DFT results

MnPd2F6 in Aea2 | r²SCAN+U | ΔE = E(FM) − E(lowest order, noncollinear included): 71 meV per magnetic atom
Mn2TiBr6 in P-31m | r²SCAN+U+rVV10 | net magnetic moment μ: 0.0 μB/atom
RuSi4P4 in P1 | r²SCAN with spin-orbit coupling | valley splitting at the valence band maximum (r2SCAN): 0.000 meV
LiScAs in P6_3/mmc | r²SCAN | ρ_calc: 4.27 g/cm3 | energy relative to competing phases: 95 meV/atom | cohesive energy: 3.83 eV/atom | N(EF): 0.47 per eV per atom
Hg3IBr5 in Cc | r²SCAN+rVV10 | formation energy: -0.5 eV/atom
monoclinic NaMnO2 | HSE06 | largest local moment: 3.29 Bohr magnetons | magnetisation μ0M: 0.00 T | energy of the lowest non-ferromagnetic order relative to the ferromagnetic state: -54 meV per magnetic atom; vs experiment: ordered moment = 2.92 μB (for Mn, neutron powder diffraction)
RaVHO2 in P4/mmm | r²SCAN+U+rVV10 | largest local moment: 1.48 Bohr magnetons | magnetisation μ0M: 0.00 T | energy of the lowest non-ferromagnetic order relative to the ferromagnetic state: -124 meV per magnetic atom
Co4NiRh in P21/m | r²SCAN | ρ_calc: 9.74 g/cm3 | energy relative to competing phases: 13 meV/atom | cohesive energy: 4.84 eV/atom | N(EF): 0.64 per eV per atom
Rb2NaAcCl6 in Fm-3m | r²SCAN+rVV10 | formation energy: -2.4 eV/atom
LuScFe3Co in R-3m | r²SCAN | volume per atom: 15 Å³/atom
Li2SnSe3 in Cc | PBE | volume per atom: 26 Å³/atom; vs experiment: volume = 25.08 Å³/atom (173 K, diffraction)
CaFeF6 in C2/c | r²SCAN+U | ρ_calc: 3.14 g/cm3 | energy relative to competing phases: 20 meV/atom